First-principles data

Compound  Symmetry  System  experimental value  Method  Remark  Result
Mg5Zn2O7  C2/m  -  -  MACE-MPA-0 (machine-learned potential)  -  volume 9.8 Å³/atom
rock-salt KCl  Fm-3m  (001) surface, 15.6 Å film  KCl (Fm-3m): ionisation energy 8.6 eV (slow-electron absorption)  r2SCAN  -  ionization potential 6.55 eV
AuBi2  -  slab model of the (111) surface, about 8 Å thick, with Ag for the outermost Bi  -  PBE  -  mean distance to the nearest neighbour 2.920 Å; height between the outermost atoms 4.321 Å; distance from a replaced site to the nearest atom of the rest of the film 2.921 Å
ZnO  F-43m  neutral Zn vacancy, 32-atom cell  -  PBE  -  mean outward shift of the defect site's first shell of neighbours 0.202 Å; largest shift of a host atom 0.202 Å
B2NP  R3m  (11-20) facet, 5.8 Å film  -  r2SCAN  -  mean distance to the nearest neighbour 1.573 Å; distance between the film's outermost nuclei 5.441 Å; shortest distance between two atoms 1.433 Å
monoclinic GaAlO3  C2/m  (1 0 0) facet, 5.8 Å film  -  rSCAN  doubtful: it includes the strain energy of another functional's geometry  surface energy 0.78 J/m2
AgCu2Al3  P2/m  -  -  PBEsol  -  lattice constant a 4.473 Å; lattice constant b 2.822 Å; lattice constant c 6.757 Å
zincblende gallium antimonide  -  (1 1 0) facet, 17.6 Å film  bulk GaSb (ZnS type, F-43m): band gap 0.7 eV (298 K)  PBEsol  -  calculated smallest direct gap 0.353 eV
SbAsTa2O8  P1  -  -  PBEsol  -  bulk modulus 80 GPa
quartz-type germania  -  (0001) facet, 11.2 Å film  bulk GeO2 (hexagonal, quartz type, P3121): band gap 6.6 eV  HSE06@PBE  -  calculated band gap 5.03 eV
silica  C2  N substitutional on O (N_{O}) (site 5 of 5), 12.5% N  -  r2SCAN  doubtful  largest spin moment on one atom 0.589 μB
BaFe2P2  I4/mmm  -  -  revPBE  -  calculated band gap 0.00 eV